DFT results

tetragonal Ba2NiBiO6 (I4/mmm) by DFT-PBEsol (remark: doubtful) => density of states within about 0.4 eV of the Fermi level 0.715 states/eV per atom
HfZr3Se12 (Cm) by rVV10 (remark: doubtful: the gap is so narrow that the bands may be crossed or inverted) => calculated band gap 0.14 eV
tetragonal Ca2MgCu4 (101) surface (I4/mcm), slab thickness = 12.0 Å by DFT-HSE06 => work function 3.28 eV
MoRu2Ni2 (I4mm), (110) surface, 7.4 Å film by r2SCAN+rVV10 => surface energy 3.09 J/m²
hexagonal Mn4AlC2As (P-6m2) by DFT-PBEsol => lowest optical phonon at the zone centre (negative if imaginary) 92.69 cm⁻¹
tetragonal Ta2TiO6 (001) surface (P42/mnm), slab thickness = 17.8 Å by DFT-PBEsol => magnetic moment 0.09 μB per atom
high-temperature tetragonal niobium oxyphosphate, Ta-on-Nb substitution (TaNb), sublattice concentration 1/4 by DFT (LDA) => calculated widest gap near the Fermi level 3.202 eV, calculated gap between filled and empty levels 3.202 eV
monoclinic In3Ga2As5 (100) surface (C2), slab thickness = 9.4 Å by DFT-PBEsol (remark: doubtful: the cells may differ in a second way, such as a distortion that only some of them made, so their differences needn't come from the stated change) => calculated band gap 0.81 eV
monoclinic CoPt3Ni2 (100) surface (C2/m), slab thickness = 12.9 Å by DFT-PBEsol => mean distance to the nearest neighbour 2.564 Å, distance between the film's outermost nuclei 10.75 Å, shortest distance between two atoms 2.540 Å
trigonal Pt2In3 (P-3m1), Pb-on-In substitution (PbIn) (6-fold site), sublattice concentration 1/18 by DFT-PBEsol => substitution energy 1.15 eV
orthorhombic Th2Al2C3 (Pnnm) by optB86b-vdW => calculated band gap 0.00 eV
orthorhombic CrIr5 (Amm2), neutral Cr-on-Ir antisite (CrIr) (site 1 of 5), simulation box of 36 atoms by DFT-r2SCAN => mean outward shift of the defect site's first shell of neighbours -0.035 Å, largest shift of a host atom 0.100 Å
ZrTiSn2Se8 (P3m1), Pb substituting for Sn (site 2 of 2), 1 in 6 by optB86b-vdW (remark: doubtful: it includes the strain energy of another functional's geometry) => substitution energy 1.12 eV
FePdNi (P-6m2) by DFT (LDA) => magnetic moment 1.27 μB per atom
rhombohedral Ti2GaC (R-3m) by DFT-r2SCAN => lattice constant a 3.068 Å, lattice constant c 20.01 Å
tetragonal HgP2 (100) surface (P43212), slab thickness = 7.9 Å by DFT-r2SCAN => electron affinity 4.69 eV
cubic Cs2BiF6 (111) surface (Fm-3m), slab thickness = 10.7 Å by mBEEF (remark: doubtful: it includes the strain energy of another functional's geometry) => surface energy 0.09 J/m²
InCl3 (indium(III) chloride), Y-on-In substitution (YIn) in a sheet, sublattice concentration 1/8 by mTASK => electron affinity 3.13 eV
tetragonal FePd9Ag2 (P4/mmm), neutral H interstitial (H_i), 24-atom supercell, referenced to the pure elements by DFT-PBEsol => formation energy -0.41 eV
cubic Ba2Ir3O9 (I23) by DFT-r2SCAN => density of states within about 0.4 eV of the Fermi level 0.543 states/eV per atom
monoclinic Ag2Zn3Ga2 (100) surface (C2/m), slab thickness = 17.3 Å by DFT-r2SCAN => surface energy 0.96 J/m²
hexagonal Bi2Si3O9 (P63/m), K-on-Bi substitution (KBi), sublattice concentration 1/4 by DFT-PBEsol => calculated widest gap near the Fermi level 2.143 eV, calculated gap between filled and empty levels 1.152 eV
delafossite CuGaO2 (R-3m), Pd substituting for Cu, 7.69% Pd by PBE0 (remark: doubtful) => calculated widest gap near the Fermi level 2.042 eV; vs experiment: undoped CuGaO2 (R-3m): band gap 2.55 eV (powder, optical absorption)
trigonal Mg4Zn4S5Se3 (P3m1) by DFT-HSE06 => calculated widest gap near the Fermi level 2.818 eV, calculated gap between filled and empty levels 2.818 eV
trigonal Hf2NbS3Te3 (P3m1), Bi-on-Nb substitution (BiNb), sublattice concentration 1/4 by HSE12s => density of states within about 0.4 eV of the Fermi level 0.248 states/eV per atom
monoclinic InAl5Sb6 (Pm), neutral missing Sb atom (VSb) (site 6 of 6), 48-atom supercell, referenced to the pure elements by DFT-r2SCAN => formation energy 4.18 eV
1T-tantalum disulfide, Ti-on-Ta substitution (TiTa), sublattice concentration 1/9 by r2SCAN+D3(BJ) => substitution energy -1.11 eV
Sc2Zr3Ni2 (C2/m), (001) surface, 15.0 Å film by PET-OMat-S (machine-learned potential) => surface energy 1.54 J/m²
trigonal Ag8Cu (P-3m1), neutral interstitial Cu (Cu_i), supercell of 36 atoms, under silver-rich conditions by DFT-HSE06 (remark: doubtful: it includes the strain energy of another functional's geometry) => formation energy 1.51 eV
HfNi2Si2 (I4/mmm), Mg substituting for Hf, 1 in 5 by r2SCAN+rVV10+SOC (remark: doubtful: it includes the strain energy of another functional's geometry) => substitution energy 2.24 eV
Zr3TiS8 (R-3m) by HSE06+D3 => lattice constant a 7.199 Å, lattice constant c 18.26 Å, density 3.513 g/cm³, mean distance to the nearest neighbour 2.483 Å, mean spacing of the layers 6.088 Å
In2MnNiO6 (P21/c), (010) surface, 5.3 Å film by DFT-HSE06 => electron affinity 4.62 eV